crystal, symmetry, case, functional, result, measured
cubic Nb3Ag, Pm-3m, -, DFT (r2SCAN), formation energy 0.27 eV/atom, -
NaCl-type calcium sulfide, -, +1.6% (001) biaxial strain, GW (G₀W₀@PBE), theoretical band gap 4.10 eV, unstrained CaS (Fm-3m): band gap 4.41 eV
γ-CuTi-type ZrAg, -, under 3 GPa, DFT-PBEsol, resistivity at 300 K 13.8 μΩ cm, -
hexagonal chromium disilicide, P6422, -, DFT-PBEsol, volume 11.6 Å³/atom, volume 12.02 Å³/atom (diffraction)